Simulation summary

Calculations on a two-dimensional structure of orthorhombic GeSe (1-layer slab) with PBE0@PBE yield a calculated band-gap energy of 2.20 eV. In the lab, GeSe (Pnma) shows a band gap of 1.26 eV (nanostructure, 4 layers, diffuse reflectance).